Calculations on Sb substituting for Se in TiSnS3Se (Imm2) (1 in 6) with DFT-r2SCAN yield a density of states within about 0.4 eV of the Fermi energy of 0.245 states/eV per atom. With HSE06+D3, we obtain for a sheet of Na2PdCl6 (R-3) (3 layers) a calculated energy band gap of 2.98 eV. With vdW-DF-cx, we obtain for the (100) surface of Pd7In (I4/mmm) (9.8 Å film) an E_vac − E_F of 4.94 eV. Calculations on orthorhombic YFeO3 (001) (Pnma, #62) (slab thickness = 10.3 Å) with DFT-PBEsol yield a calculated energy band gap of 0.00 eV. Experiment gives YFeO3 (Pnma) a band gap of 2.58 eV (indirect, n-type). With r²SCAN+D3(BJ), we obtain for the (110) surface of Al2PSb (I-42d) (4.1 Å film) an electron affinity (EA) of 3.65 eV. With PET-OMat-S (machine-learned potential), we obtain for monoclinic Ti3Se4 (110) (C2/m, #12) (slab thickness = 6.7 Å) a surface energy per unit area of 0.66 J/m². Calculations on monoclinic Sn2PtSe5S (Cm, #8) with vdW-DF-cx (remark: doubtful: it includes the strain energy of another functional's geometry) yield an E_form of -0.38 eV atom⁻¹. With DFT-HSE06, we obtain for the (100) surface of TiNi2Cu (Pmmn) (4.2 Å film) (remark: doubtful: it includes the strain energy of another functional's geometry) a surface energy per unit area of 1.98 J/m². With HISS, we obtain for hexagonal Ti6Sn2Pt (P-62m, #189) a calculated energy band gap of 0.00 eV. With DFT-r2SCAN, we obtain for Cu substituting for Au in HfZr2PtAu2Al3 (Amm2) (1 in 8) a density of states within about 0.4 eV of the Fermi energy of 0.375 states/eV per atom. Calculations on half-Heusler HfRhAs with DFT-r2SCAN yield a G_H of 61.93 GPa, a VRH Young's modulus of 165.4 GPa, a C11 of 228.7 GPa, a C12 of 137.2 GPa, a C44 of 75.87 GPa and a Poisson's ratio (Voigt–Reuss–Hill average) of 0.336. Calculations on S_C (site 4 of 4) in triclinic Ti4Ta3NbC8 (P-1, #2) (substituted fraction x = 1/16) with r²SCAN+rVV10 (remark: doubtful: it includes the strain energy of another functional's geometry) yield a substitution energy E_sub of 0.66 eV. Calculations on tetragonal Cu2MoSe4 (I-42m, #121) with rVV10 yield a wavenumber of the lowest-lying optical phonon at the Brillouin zone centre (negative if imaginary) of 72.09 1/cm. With vdW-DF-cx, we obtain for P substituting for N in Sr4CaB3N6 (Im-3m) (1 in 12) (remark: doubtful: it includes the strain energy of another functional's geometry) a substitution energy E_sub of 2.33 eV. Calculations on rhombohedral LaAuS2 (10-10) (R-3m, #166) (slab thickness = 7.7 Å) with PBEsol+D3(BJ) (remark: doubtful: it includes the strain energy of another functional's geometry) yield a surface energy per unit area of 0.76 J/m². Calculations on monoclinic CsAg3Se2 (C2/m, #12) with DFT-r2SCAN yield a cell volume per atom of 26.5 Å^3/atom. In the lab, CsAg3Se2 (C2/m) shows a volume of 26.02 Å³/atom (diffraction). With DFT-PBEsol, we obtain for a neutral Te-on-Si antisite in Y4SiPTe2 (P2/m) (32-atom cell, from the pure elements) a defect formation enthalpy ΔH_f of -1.08 eV. With DFT-r2SCAN, we obtain for Pb_Bi in tetragonal Sc4BiTe3 (I4/mmm, #139) (substituted fraction x = 1/4) a density of states within about 0.4 eV of the Fermi energy of 0.673 states/eV per atom. With SCAN, we obtain for As_Al (11-fold site) in δ-Al3Ni2 (P-3m1, #164) (substituted fraction x = 1/18) (remark: doubtful: it includes the strain energy of another functional's geometry) a substitution energy E_sub of 0.65 eV. With DFT-PBEsol, we obtain for monoclinic KAl2NbO6 (C2/c, #15) a min. internuclear distance of 1.803 angstrom. With DFT-PBEsol, we obtain for a slab cut parallel to the (101) plane of Ti4SiBi2 (film thickness ~9 Å, plane indexed on the ordered lattice, Hf replacing the outermost Ti atoms) a mean nearest-neighbour distance of 2.615 angstrom, a thickness t measured between outermost atomic centres of 7.771 angstrom and a nearest-neighbor distance between a substituted site and the rest of the film of 2.571 angstrom. With rev-vdW-DF2, we obtain for the (110) surface of Sr2PtH6 (Cmce) (5.1 Å film) a valence band maximum below the vacuum level of 4.60 eV. With vdW-DF2, we obtain for Zn_Pt in rhombohedral Ti2Pt3Cu3 (R32, #155) (substituted fraction x = 1/12) a density of states within about 0.4 eV of the Fermi energy of 0.366 states/eV per atom. Calculations on neutral C_i in tetragonal Nb2WCrC2 (P4mm, #99) (24 atoms/cell) with LAK yield a density of states within about 0.4 eV of the Fermi energy of 0.470 states/eV per atom.